(110)-oriented Tb3GaO6 surface (space group Cmc21) by r²SCAN -> surface energy 1.14 J m⁻²
TiZnGa2 (space group P4/mmm) by r2SCAN+rVV10 -> volume 14.7 Å³ per atom
Sr3Ga2O6 (space group I4/mmm) by r2SCAN+rVV10 -> calculated bandgap 1.75 eV
Zn2SnO4 (space group Pbam) by r2SCAN+rVV10 -> density ρ 6.50 g/cm³, ΔE vs. competing phases 30 meV atom⁻¹, cohesive energy Ec 4.36 eV atom⁻¹; vs measured: Zn2SnO4 (spinel, Fd-3m): density = 6.393 g/cm³ (X-ray density)
(11-20)-oriented MgZrO3 surface (space group R3c) by r2SCAN+rVV10 -> electron affinity (semilocal DFT) 2.15 eV, semilocal IP 7.46 eV
corundum-type Mg4Ta2O9 (space group P-3c1) by r²SCAN -> calculated bandgap 4.85 eV
LaAgAl2 (space group R-3m) by r²SCAN -> K0 78 GPa
Lu2CdS4 (space group Fd-3m) by r²SCAN -> density ρ 5.80 g/cm³, ΔE vs. competing phases -23 meV atom⁻¹, cohesive energy Ec 4.99 eV atom⁻¹; vs measured: density = 5.85 g/cm³ (spinel)
HfTa3C4 (space group Cmmm), (021) surface by r²SCAN -> surface energy 1.79 J m⁻²
Tl2HgSnSe4 (space group I-42m) by r2SCAN+rVV10 -> volume 28.0 Å³ per atom
(110)-oriented Al2GeS surface (space group I-42d) by the study of adsorption in HSE06+D4 (starting from r2SCAN's structures) -> HSE06-D4 adsorption energy of CO -0.66 eV
cubic BaZrO3 (space group Pm-3m) by r2SCAN+rVV10 -> E_f -3.67 eV atom⁻¹; vs measured: formation enthalpy = -1780 kJ/mol (298 K, Barin's thermochemical tables)
(100)-oriented HfTaSe4 surface (space group C2/m) by vdW-DF-cx -> E_vac − EF 5.01 eV
Sr3MgSn3 (space group C2/m) by r²SCAN -> E_f -0.71 eV atom⁻¹
(0001)-oriented YCu3AgBe surface (space group R3m) by the study of adsorption in HSE06 (starting from r2SCAN's structures) -> S adsorption energy (HSE06) -3.237 eV
Hf15CdGe16 (space group Cm) by r²SCAN -> net magnetization 0.00 Bohr magnetons per atom